Q: What does DFT-r2SCAN give for Ta51Ge14 (P2, monoclinic) (spin-paired calculation)?
A: The volume is 17.5 Å3/atom.

Task: estimate the DFT-r2SCAN result for NbFeGe(210) (Pnma, orthorhombic).
Answer: surface energy per unit area 1.78 J m-2

Task: estimate the the RPA on the volume (on r²SCAN's orbitals) result for CO2 (I-42d).
Answer: V_RPA 7.49 Å3/atom
Experimentally, CO2 (Pa-3) has a volume of 14.82 Å³/atom (150 K, diffraction).

Task: estimate the DFT-r2SCAN result for Fe2ZnGa4 (I4/mmm, tetragonal).
Answer: volume 14.8 Å3/atom

Task: estimate the r²SCAN+rVV10 result for In2VAsSe6 (P2_1/m, monoclinic) (remark: the magnetic order is undecided).
Answer: net magnetization 0.20 Bohr magnetons per atom

Q: What does DFT-r2SCAN give for cesium monosilicide (I4_1/acd, tetragonal)?
A: The bulk modulus B0 is 16 GPa.

Task: estimate the the RPA on the spins' coupling (on r²SCAN+U's orbitals) result for Ni4O3(OH)2 (P-3m1, trigonal).
Answer: RPA ferromagnetic stabilization energy -82 meV per magnetic atom

Task: estimate the r²SCAN+rVV10 result for VAuSb (P4/nmm, tetragonal).
Answer: net magnetization 0.00 Bohr magnetons per atom

Task: estimate the DFT-r2SCAN result for Y7B (Cmcm, orthorhombic).
Answer: formation enthalpy -0.10 eV atom⁻¹

Q: What does DFT-r2SCAN give for WRh (Pmma, orthorhombic)?
A: The ρ is 16.29 g/cm^3, the formation energy with respect to competing phases is 55 meV atom⁻¹, the E_coh is 6.85 eV atom⁻¹ and the density of states at the Fermi energy is 0.69 per eV per atom.

Q: What does the RPA on a second structure type (on r²SCAN's orbitals) give for CaSnN2 (R-3m) (type: chalcopyrite)?
A: The relative energy ΔE of the chalcopyrite structure (RPA) is 63 meV atom⁻¹ and the absolute value of ΔE_RPA relative to the chalcopyrite-type structure is 63 meV atom⁻¹.

Task: estimate the an independent-particle absorption spectrum (r²SCAN, shifted to G0W0's gap) result for Zn2TeSe (P-4m2, tetragonal) (gap: G0W0, wavelength: 480, thickness: 500).
Answer: calculated energy of the absorption threshold above the fundamental gap 0.06 eV, index of refraction at 480 nm 2.88 and double refraction for 480 nm light 0.057

Task: estimate the PET-MAD, harmonic, on a structure that the potential relaxed and DFT didn't result for Sc2ZrO5 (Cmcm, orthorhombic).
Answer: frequency of the softest zone-centre optic mode with a machine-learning interatomic potential (negative when imaginary) 114 1/cm, maximum phonon frequency at Γ from a machine-learned interatomic potential (no NAC) 730 1/cm, phonon ω_min over cell-doubling q (ML potential, < 0 if imaginary) 57 1/cm, MLIP minimum phonon frequency ω_min (negative if imaginary, otherwise 0) 0 1/cm, phonon ω_max (MLIP) 799 1/cm and MLIP-predicted mean phonon wavenumber 366 1/cm

Q: What does DFT-r2SCAN give for BaAuGaSe3 (P4cc, tetragonal)?
A: The net magnetization is 0.00 Bohr magnetons per atom.

Q: What does PBEsol+DMFT at 600 K with a fixed double counting give for NbV2As3 (P-6m2, hexagonal) (double counting: fixed, kelvin: 600)?
A: The magnetic-ion character at the poorer band edge in DMFT, set to 0 if gapless or if a wide band determines the gap is 0.00 %.

Q: What does DFT-r2SCAN give for Ta2Ni3Si Laves phase?
A: The shear elastic modulus is 130 GPa and the Young's modulus is 330 GPa.

Q: What does r²SCAN+rVV10 give for NbMn2 (Fd-3m)?
A: The ρ is 8.01 g/cm^3, the formation energy with respect to competing phases is 55 meV atom⁻¹, the E_coh is 4.58 eV atom⁻¹ and the density of states at the Fermi energy is 0.91 per eV per atom.

Q: What does DFT-r2SCAN give for Pr7Pt3 (P63mc) (remark: 4f moments left out)?
A: The net magnetization is 0.00 Bohr magnetons per atom.

Task: estimate the r²SCAN+U result for Sr2LaCoO5 (P21/m).
Answer: ρ 5.62 g/cm^3 and formation energy with respect to competing phases 127 meV atom⁻¹

Task: estimate the r²SCAN+U result for NbMoO4 (Cmmm).
Answer: shear elastic modulus 84 GPa and Young's modulus 223 GPa

Q: What does r²SCAN+rVV10 give for barium dicarbide (P4_2/mnm, tetragonal)?
A: The formation enthalpy is -0.02 eV atom⁻¹.
In experiments on BaC2 (I4/mmm), the formation enthalpy is -17.7 kcal/mol, or -0.256 eV/atom (298 K).

Q: What does r²SCAN+U give for CaMnFe4O8 (R3m, rhombohedral)?
A: The calculated bandgap energy is 1.17 eV.

Task: estimate the r²SCAN+DMFT at 600 K result for orthorhombic perovskite CaCrO3 (double counting: following, kelvin: 600).
Answer: magnetic-ion character at the poorer band edge in DMFT, set to 0 if gapless or if a wide band determines the gap 0.00 %

Task: estimate the r²SCAN+rVV10 result for diiron trisulfide (R-3c, rhombohedral).
Answer: ρ 4.13 g/cm^3 and E_coh 4.30 eV atom⁻¹
In the lab, Fe2S3 (phase not stated) shows a density of 4.3 g/cm³ (293 K).